- monoclinic AlScHgSiO6 (space group C2): r²SCAN E_f -2.76 eV atom⁻¹
- Na4LiInO4 (space group Pmmn): G0W0 with spin-orbit coupling computed E_gap 4.34 eV
- LaFe4Co5Si4 (space group I4/mcm): r²SCAN shear modulus μ 77 GPa, E 198 GPa
- cubic ZrZn3 intermetallic (space group Fm-3m): r²SCAN shear modulus μ 30.8 GPa, E 84.5 GPa
- trigonal Y3O3ClF2 (space group P-3m1): r²SCAN+rVV10 shear modulus μ 38 GPa, E 96 GPa
- cubic Ta2O5 (tantalum oxide) (space group Fm-3m), point defect Zr_Ta: the study of a defect (r²SCAN, against HSE06's band edges) dopant formation energy at mid-gap 1.05 eV
- orthorhombic HfY14CaON15 (space group Imm2): r²SCAN+rVV10 shear modulus μ 131 GPa, E 314 GPa
- monoclinic SnNa2GeP2 (space group Pm): HSE06 computed Eg^dir 1.73 eV
- Li12Al13O26 (space group P1): r²SCAN shear modulus μ 106 GPa, E 256 GPa
- monoclinic SrBi2O4 (strontium bismuth oxide) (space group C2/m), (100) slab: r²SCAN+U ionization potential 4.87 eV
- tetragonal LaOF (space group P4/nmm), (101) surface: r²SCAN ionization potential 5.79 eV
- NiIr7 (space group Fm-3m): r²SCAN density 20.95 g/cm^3, ΔE vs. competing phases 19 meV/atom, cohesive energy 6.80 eV atom⁻¹, density of states at the Fermi level 0.74 per eV per atom
- orthorhombic Nb2BC (space group Cmcm): PBEsol shear modulus μ 176 GPa, E 436 GPa
- trigonal Ba5Ta4O15 (barium tantalum oxide) (space group P-3m1), ion: Li, by: interstitial, directions: 1: HSE06 (on a learned potential's structures, which DFT didn't relax again where its forces were small, with any size correction from that potential's own relaxations, and in HSE06's lattice) lithium interstitial migration energy along the most favorable pathway (HSE06) 1.97 eV
- trigonal AlBe4C2N (space group P3m1): r²SCAN+rVV10 density 2.73 g/cm^3, ΔE vs. competing phases 70 meV/atom, cohesive energy 5.51 eV atom⁻¹
- monoclinic Al2Zn5HgCu2Te10 (space group C2), (051) slab: r²SCAN+rVV10 surface energy σ 0.49 J m⁻²
- rhombohedral RbBS2 (space group R-3c): r²SCAN density 2.42 g/cm^3, ΔE vs. competing phases -43 meV/atom, cohesive energy 4.24 eV atom⁻¹
- rhombohedral KGaBr4 (potassium gallium bromide) (space group R3c): r²SCAN+rVV10 computed E_gap 4.17 eV
- tetragonal Co2CuTe (cobalt copper telluride) (space group P4mm), (001) slab: r²SCAN surface energy σ 0.07 J m⁻²
- tetragonal Sr5Ga2Ge (strontium gallium germanide) (space group I4/mcm), (001) slab: r²SCAN electron work function 3.14 eV
- orthorhombic Hf19Os25Ga11 intermetallic (space group Fmm2): r²SCAN mean atomic volume 16.1 Å3/atom
- cubic Sn4Cd4AgRh4Li3 (space group P-43m): r²SCAN+rVV10 mean atomic volume 17.1 Å3/atom
- monoclinic InScCaTeSe6 (space group C2): r²SCAN E_f -1.09 eV atom⁻¹
- rhombohedral AgNbO3 (silver niobium oxide) (space group R3c): PBEsol mean atomic volume 12.0 Å3/atom; vs experimental value: AgNbO3 (Pbcm): volume 12.15 Å³/atom (292 K, diffraction)
- tetragonal AgZn2InS4 (silver zinc indium sulfide) (space group I-4): the study of doping limits (r²SCAN, against HSE06's band edges) p-type Fermi-level pinning energy above the valence-band maximum 0.64 eV, n-type doping limit below the conduction band minimum 0.21 eV, min(n-type doping limit below CBM, p-type doping limit above VBM) 0.21 eV
- orthorhombic GeS (space group Pmn21): r²SCAN+rVV10 density 3.71 g/cm^3, ΔE vs. competing phases 67 meV/atom, cohesive energy 3.80 eV atom⁻¹; vs experimental value: GeS (Pnma): cohesive energy 715 kJ/mol (heats of formation); GeS (amorphous): density 3.31 g/cm³ (freshly precipitated powder)
- monoclinic ThHfO4 (thorium hafnium oxide) (space group C2/c): r²SCAN shear modulus μ 81 GPa, E 211 GPa
- tetragonal Y7InN7 (yttrium indium nitride) (space group P4/mmm): PBEsol computed E_gap 0.00 eV
- LiV3O4 (space group Pm-3m): r²SCAN computed E_gap 0.00 eV
- cubic CoNi3Al4 intermetallic (space group Im-3m): r²SCAN E_f -0.65 eV atom⁻¹
- trigonal BiTiRuO6 (bismuth titanium ruthenium oxide) (space group P312): r²SCAN+rVV10 largest atomic magnetic moment 1.53 Bohr magnetons, spontaneous magnetization 0.00 T, min(E_non-FM) − EFM -39 meV per magnetic atom
- Bi2O2(SO4) (space group C2/c), (110) surface: r²SCAN surface energy σ 0.45 J m⁻²